At the r²SCAN level, W3MoO8 [P1] (no spin) shows a density of 9.75 g/cm³, a cohesive energy of 6.41 eV/atom and a states at Fermi level of 0.198 per eV per atom.
At the r²SCAN level, a beta1-NiZn(110) slab [P4/mmm, no. 123] (non-spin-polarized) shows a work function of 4.55 eV.
According to r2SCAN+rVV10, monoclinic Ag2HgS2 [C2/c, no. 15] has a net magnetic moment of 0.00 μB/atom.
According to r2SCANh, monoclinic RbBiW2O8 [C2/c, no. 15] has a theoretical least direct gap of 3.94 eV, a theoretical band gap with spin-orbit coupling of 3.55 eV, a density of 7.88 g/cm³ and an energy above competing phases of -13 meV/atom.
According to PBE, Fe3Si [Fm-3m] has a volume of 11.0 Å³/atom. In experiments on it, the volume is 11.34 Å³/atom (diffraction).
At the r²SCAN level, C15 YbIr2 shows a formation energy of -0.73 eV/atom.
According to r2SCAN+rVV10, LaSeBr [P21/c] has a density of 5.14 g/cm³ and a cohesive energy of 5.12 eV/atom.
According to r2SCAN+rVV10, hexagonal SrHgO2 [P63/mmc, no. 194] has a formation energy of -1.88 eV/atom.
At the r2SCAN+rVV10 level, monoclinic Tl2PtI4 [P21/c, no. 14] shows a volume of 35.5 Å³/atom.
According to PBE, zircon-type TbPO4 has a formation energy of -3.01 eV/atom. In the lab, it shows a formation enthalpy of -1969 kJ/mol (powder, 298.15 K, oxide-melt solution calorimetry).
At the PBE0 level, tetragonal LiAlS2 [I-42d, no. 122] shows a theoretical least direct gap of 5.31 eV and a density of 2.05 g/cm³.
At the r2SCAN+rVV10 level, triclinic ScTiCl6 [P-1, no. 2] (non-spin-polarized) shows a volume of 25.2 Å³/atom.
According to r²SCAN, tetragonal V5W2Re [P4/mmm, no. 123] has a bulk modulus of 253 GPa.
According to r²SCAN, trigonal K3BiV2O8 [P-3m1, no. 164] has a formation energy of -2.30 eV/atom.
At the r²SCAN level, trigonal PaV2O6 [P-31m, no. 162] shows a theoretical band gap of 0.00 eV.
At the r2SCAN+U+rVV10 level, KVWBr6 [P3] shows a largest atomic moment of 2.52 μB, a magnetisation of 0.00 T and a lead of parallel spins over the best other order of -136 meV per magnetic atom.
At the r2SCAN+rVV10 level, orthorhombic KLi2WO3F3 [Immm, no. 71] shows a shear modulus of 28 GPa and a Young's modulus of 72 GPa.
According to r2SCAN+rVV10, K2SnCl6 [P21/c] has a density of 2.79 g/cm³, an energy above competing phases of -121 meV/atom and a cohesive energy of 3.26 eV/atom. Experiment gives K2SnCl6 (cubic, Fm-3m) a density of 2.71 g/cm³.
At the HSE06, on the structure from r2SCAN level, tetragonal CaBe2N2 [I4/mcm, no. 140] shows an electronic permittivity in HSE06 of 4.54.
According to PBEsol ΔSCF, elpasolite Rb2NaYF6 [Fm-3m, no. 225] has a Stokes shift of Ce³⁺ of 0.84 eV.
According to r2SCAN+U, trigonal HoCrTeO6 [P-31c, no. 163] has a density of 6.70 g/cm³ and an energy above competing phases of -10 meV/atom.
According to r2SCAN+rVV10, tetragonal Na4SnO4 [I-4, no. 82] has a volume of 18.7 Å³/atom. Experiment gives Na4SnO4 (P-1) a volume of 15.05 Å³/atom (293 K, diffraction).
At the HSE06 level, trigonal Sr2OTe [P3121, no. 152] shows a net magnetic moment of 0.00 μB/atom.
At the r²SCAN level, Ca3Ni7B2 [R-3m] shows a shear modulus of 59 GPa and a Young's modulus of 152 GPa.